| compound | space group | system | method | remark | top optical phonon [cm⁻¹] | observed |
|---|---|---|---|---|---|---|
| ordered Cs₂ZnSn₀.₅Si₀.₅ | Amm2, orthorhombic | - | LC-ωPBE+SOC | without LO-TO splitting | 363 | - |
| K₂Cd₂OSe₂ | C2/m, monoclinic | +1.5% biaxial strain in the (010) plane | HSE06 | without LO-TO splitting | 562 | - |
| Ba₃O₂S | P-3m1, trigonal | - | PBEsol | without LO-TO splitting | 348 | - |
| Ti₁₀CdIn | C2/m, monoclinic | -3% uniaxial strain along [100] | r2SCAN | without LO-TO splitting | 268 | - |
| SrPbCl₂I₂ | P-1, triclinic | - | rVV10 | without LO-TO splitting | 190 | - |
| AsSCl | P3m1 | - | HSE06+D3(BJ) | without LO-TO splitting | 367 | - |
| NaCl-type GaP | - | - | PET-OMAD-S (machine-learned potential) | without LO-TO splitting | 140 | GaP (F-43m): highest zone-centre phonon = 364.8 cm⁻¹ (far-infrared ellipsometry) |
| In₄Ga₃Sb₃As₄ | R3m, rhombohedral | - | r2SCAN | without LO-TO splitting | 254 | - |
| CoPt3Si8 | Pm-3m | - | MACE-MPA-0 (machine-learned potential) | without LO-TO splitting | 334 | - |
| TiCo₃Ga₄ | P4/mmm, tetragonal | on the lattice of MnCo3Ga4 | PBEsol | without LO-TO splitting | 295 | - |
| TaMo₆ | R-3m, rhombohedral | - | MACE-MPA-0 (machine-learned potential) | without LO-TO splitting | 223 | - |
| ordered Mg₀.₅Hg₀.₂₅Zn₀.₂₅S | P3m1, trigonal | at 1 GPa | PBEsol | without LO-TO splitting | 385 | - |
| fluorite-type SrCl₂ | Fm-3m, cubic | -0.8% uniaxial strain along [110] | r2SCAN+D3(BJ) | without LO-TO splitting | 190 | - |
| CuGeSbTe | R3m, rhombohedral | on the lattice of CuGeAsTe | SevenNet-0 (machine-learned potential) | without LO-TO splitting | 224 | - |
| tetragonal Fe₂B | I4/mcm, tetragonal | at 8 GPa | r2SCAN | without LO-TO splitting | 605 | - |
| laitakarite (Bi₄Se₃) | R-3m, rhombohedral | +3% biaxial strain in the (0001) plane, other dimensions held | r2SCAN+D3(BJ) | without LO-TO splitting | 156 | - |
| TiMnRhGe | F-43m, cubic | +1.6% biaxial strain in the (001) plane, other dimensions held | PBEsol | without LO-TO splitting | 253 | - |
| primitive-mixed CuAu Cu₂ZnSnS₄ | - | - | PBEsol | without LO-TO splitting | 320 | Cu2ZnSnS4 (I-4): highest zone-centre phonon = 352 cm⁻¹ (single crystal, polarised Raman scattering) |
| ZrPtCoZn | I-4m2, tetragonal | - | HSE06 | without LO-TO splitting | 215 | - |
| Ba3Sr2SnS6 | C2 | - | r2SCAN | without LO-TO splitting | 242 | - |
| fluorite-type PtSn₂ | Fm-3m, cubic | - | optB86b-vdW | without LO-TO splitting | 139 | - |
| full-Heusler Co₂FeAl | - | -3.6% uniaxial strain along [001] | SevenNet-l3i5 (machine-learned potential) | without LO-TO splitting | 284 | - |
| HfPdCuIn | F-43m | +4.5% biaxial strain in the (110) plane, other dimensions held | HSE06 | without LO-TO splitting | 141 | - |
| NaLaS₂ | R-3m, rhombohedral | - | HSE06 | without LO-TO splitting | 248 | - |